Ni19O21 (nickel oxide) (C2/m) / r²SCAN+U (remark: the magnetic order is undecided) / maximum atomic magnetic moment μ_max 1.74 Bohr magnetons / μ0M 0.08 T / magnitude of the spin polarisation P at the Fermi energy 5 % / energy by which FM order is favored over the best competing order -49 meV per magnetic atom
NbIBr3 (Cc) / r²SCAN+D4 / ρ 4.92 g/cc / decomposition energy (negative if stable) 72 meV per atom
BiBr3O3Sr3 (R3m) / an optimally tuned hybrid with spin-orbit coupling / theoretical energy band gap 6.58 eV
beta-CrCsI3 / GGA-PBE / volume 42.2 Å3/atom
TiF4 (titanium fluoride) (I4122) / r²SCAN / net spin moment 0.00 μ_B/atom
FeCl3 (iron chloride) (C2/m) / r²SCAN+U / ΔEf -0.97 eV/atom [expt.: FeCl3 (R-3): formation enthalpy -399.49 kJ/mol (298.15 K)]
Na2CrCl4 (sodium chromium chloride) (Pbam) / GGA-PBE / net spin moment 0.57 μ_B/atom
Li3B2 (lithium boride) (P-6m2) / r²SCAN / volume 13.4 Å3/atom
AgBiOSe (P4/nmm) / r²SCAN+rVV10 / net spin moment 0.00 μ_B/atom
TiV2Mo3B4 (titanium vanadium molybdenum boride) (Amm2) / r²SCAN / theoretical energy band gap 0.00 eV
Mg2ZnP2 (magnesium zinc phosphide) (P2/m) / r²SCAN+rVV10 / net spin moment 0.00 μ_B/atom
AlCl7RbSb (Cc) / GGA-PBE / ΔEf -1.46 eV/atom
Cu4Mn7O16 (copper manganese oxide) (Pm) / r²SCAN / maximum atomic magnetic moment μ_max 3.24 Bohr magnetons / μ0M 0.00 T / energy by which FM order is favored over the best competing order -9 meV per magnetic atom
intermetallic Ti2Mn4Pd3 (P4/nmm) / r²SCAN / maximum atomic magnetic moment μ_max 3.98 Bohr magnetons / μ0M 0.00 T / magnitude of the spin polarisation P at the Fermi energy 0.0 % / energy by which FM order is favored over the best competing order -257 meV per magnetic atom
Zr6Pt16Si7 (zirconium platinum silicide) (Fm-3m) / r²SCAN / theoretical energy band gap 0.00 eV
GdCu3O6 (gadolinium copper oxide) (C2/m) / r²SCAN / ρ 5.62 g/cc / decomposition energy (negative if stable) 137 meV per atom / cohesive energy Ec 4.60 eV/atom
Br4I2MnTc (C2) / r²SCAN+U / maximum atomic magnetic moment μ_max 4.53 Bohr magnetons / μ0M 0.00 T / energy by which FM order is favored over the best competing order -12 meV per magnetic atom
N2O4 (C2/m), no spin / r²SCAN+rVV10 / theoretical energy band gap 3.04 eV
CsYZnSe3 (Cmcm) / r²SCAN+rVV10 / volume 29.6 Å3/atom [expt.: volume 29.82 Å³/atom (153 K, diffraction)]
KFeBr3 (Pnma) / r²SCAN / ρ 3.99 g/cc / decomposition energy (negative if stable) -11 meV per atom / cohesive energy Ec 3.14 eV/atom
ZnMnF4 (P2/c) / r²SCAN+U / maximum atomic magnetic moment μ_max 4.25 Bohr magnetons / μ0M 0.00 T / energy by which FM order is favored over the best competing order -1 meV per magnetic atom
BaCdS4Si (I222) / HSEsol / theoretical minimum vertical gap between the valence and conduction bands 3.86 eV / ρ 3.75 g/cc / decomposition energy (negative if stable) 41 meV per atom
AlBCu2S4 (I-42m) / r²SCAN+rVV10 / ρ 3.81 g/cc / decomposition energy (negative if stable) 48 meV per atom / cohesive energy Ec 4.50 eV/atom
Cl2CsI (R-3m) / HSEsol / theoretical minimum vertical gap between the valence and conduction bands 3.73 eV / theoretical Eg (with SOC) 3.28 eV / ρ 3.98 g/cc / decomposition energy (negative if stable) -41 meV per atom [expt.: density 3.86 g/cm³]
CLi2O3 (Cmc21) / r²SCAN0 / theoretical energy band gap 8.62 eV [expt.: CLi2O3 (C2/c): optical gap 7.5 eV (roughly, between 7.1 and 7.6 eV by the onset's assumed shape, at 295 K, by reflection electron energy loss spectroscopy)]
intermetallic LaNi3Zn2 (P6/mmm) / PBEsol+DMFT at 600 K with a fixed double counting / spectral weight on magnetic ions normalised to the total at the poorer edge of the DMFT energy gap, assigned 0 if there is no gap or a broad band sets it 0.0 %
YCu4Fe3O12 (yttrium copper iron oxide) (Im-3) / r²SCAN / volume 9.7 Å3/atom
BaAl2S4 (Ama2) / r²SCAN / theoretical energy band gap 4.06 eV [expt.: BaAl2S4 (cubic, Pa-3): band gap 4.1 eV]
HHgSbSr (P3m1) / r²SCANh / theoretical energy band gap 0.94 eV
EuSi2 (europium silicide) (I41/amd) / r²SCAN / maximum atomic magnetic moment μ_max 6.73 Bohr magnetons / μ0M 0.00 T / magnitude of the spin polarisation P at the Fermi energy 0.0 % / energy by which FM order is favored over the best competing order -7 meV per magnetic atom
intermetallic La2NiAu (Pmma) / r²SCAN / ΔEf -0.56 eV/atom
AuVS2 (gold vanadium sulfide) (R3m) / r²SCAN / volume 18.0 Å3/atom [expt.: AuVS2 (P63/mmc): volume 16.49 Å³/atom (diffraction)]